| Crystal | Space group | Theory | V/N [Å³ per atom] | measured |
|---|---|---|---|---|
| titanium tantalum oxide TiTaO4 | I41md | r2SCAN+rVV10 | 11.2 | - |
| CdSnSi2O6 | C2/c | MACE-MPA-0 (machine-learned potential) | 13.3 | - |
| ordered WS1.5Se0.5 | Pm | PET-OMat-S+D3(BJ) (machine-learned potential) | 18.3 | - |
| Ge4PbSi2Sn | Fmm2 | PBEsol | 25.4 | - |
| intermetallic AgCu | P4/nmm | PET-OMAD-S (machine-learned potential) | 14.0 | - |
| GeO4Ti | P321 | PBEsol+U | 19.5 | - |
| titanium molybdenum nitride TiMoN2 | P-6m2 | PBEsol | 11.2 | - |
| Zr2NiPdSn2 | P-4m2 | PET-OMat-S (machine-learned potential) | 20.5 | - |
| intermetallic MnFe5 | P2/m | PET-OMat-S (machine-learned potential) | 11.2 | - |
| scandium aluminum selenide ScAlSe3 | P3m1 | rev-vdW-DF2 | 24.6 | - |
| magnesium zinc oxide MgZn5O6 | C2 | rigid-ion Morse (force field) | 11.7 | - |
| F3MgN3PdPt2 | Pm | PET-MAD-S 1.6 (machine-learned potential) | 13.1 | - |
| MgS2Se3TeZn5 | Pm | MACE-MPA-0 (machine-learned potential) | 24.0 | - |
| zinc nickel oxide ZnNi2O4 | Fd-3m | CHGNet 0.3.0 (machine-learned potential) | 10.3 | - |
| intermetallic TaW6 | Fmmm | GFN1-xTB (tight binding) | 17.0 | - |
| intermetallic RhPtAl2 | P4/mmm | PBE | 14.1 | - |
| lutetium aluminum gallium oxide Lu2AlGaO6 | R3 | PBEsol | 10.7 | - |
| wurtzite AlSb | - | MACE-MPA-0 (machine-learned potential) | 29.9 | AlSb (F-43m): volume 28.86 Å³/atom (diffraction) |
| gallium aluminum oxide GaAlO3 | R-3 | PBEsol | 9.1 | - |
| ordered W0.5Mo0.5N | P3m1 | PBEsol | 11.5 | - |
| cubic HgTe | F-43m | SevenNet-l3i5 (machine-learned potential) | 36.9 | volume 33.85 Å³/atom (diffraction) |
| ZrPbSi3Ge5 | Imm2 | PBEsol | 24.4 | - |
| ZnTe | F-43m | PET-MAD-S 1.6 (machine-learned potential) | 28.5 | volume 28.22 Å³/atom (diffraction) |
| HfSSe2SnTe | P1 | PBE | 35.8 | - |
| AlBN2 | P3m1 | PET-OMAD-S (machine-learned potential) | 8.2 | - |
| ordered Sn0.375Si0.625 | I-42m | PBEsol | 19.6 | - |
| MnBiSe2I | C2/m | PBEsol | 26.4 | - |
| BGaNSb | P3m1 | PET-OMAD-S (machine-learned potential) | 14.9 | - |
| GeO8SnTi2 | Immm | PBE | 10.9 | - |
| SrB6 | Pm-3m | PET-OMAD-S (machine-learned potential) | 10.4 | - |
| cubic CoGe | - | LDA | 11.7 | - |
| ordered Cd0.75Hg0.25S | Cm | PBEsol | 25.0 | - |